PET-MAD-S 1.6 (machine-learned potential) gives Mg2CdZnSe4 (Pm) (+2% uniaxial strain along [100]) (remark: without LO-TO splitting) a maximum zone-center phonon frequency (no LO-TO splitting) of 295 cm⁻¹.

r2SCAN+D3(BJ) predicts that Ca3Cu2O4Cl2 (I4/mmm, tetragonal) has a calculated bandgap of 0.00 eV. Measurements on Ca3Cu2O4Cl2 (I4/mmm) find a band gap of 1.4 eV (single crystal, 77 K, scanning tunnelling spectroscopy).

DFT (PBEsol) predicts that cubic BaZrO3 (+1% biaxial strain in the (111) plane) has a calculated bandgap of 3.00 eV. Experiment gives unstrained BaZrO3 (perovskite, Pm-3m) a band gap of 5.0 eV (powder, optical spectroscopy).

DFT (r2SCAN) predicts that a two-dimensional structure of WMoS3Se has a calculated direct band gap of 1.712 eV.

SevenNet-0 (machine-learned potential) gives Ni4AlAs3 (P-3m1, trigonal) (P-3m1 order with 25% unlike pairs) an incompressibility of 133 GPa.

DFT (PBEsol) gives Ge7C (P3m1, trigonal) (-1.6% biaxial strain in the (0001) plane) a strain energy of 6.340 meV atom⁻¹ and a mean biaxial stress (tension positive) of -3.083 GPa.

MACE-MPA-0 (machine-learned potential) gives CdMnSe2 (R-3m, rhombohedral) an atomic volume of 22.2 Å3/atom.

LAK predicts that FeCo2NiB2 (Cm) (+2% biaxial strain in the (010) plane) has a spin polarisation of the electronic states near the Fermi level of -43.98 % and a maximum local spin moment of 2.708 Bohr magnetons.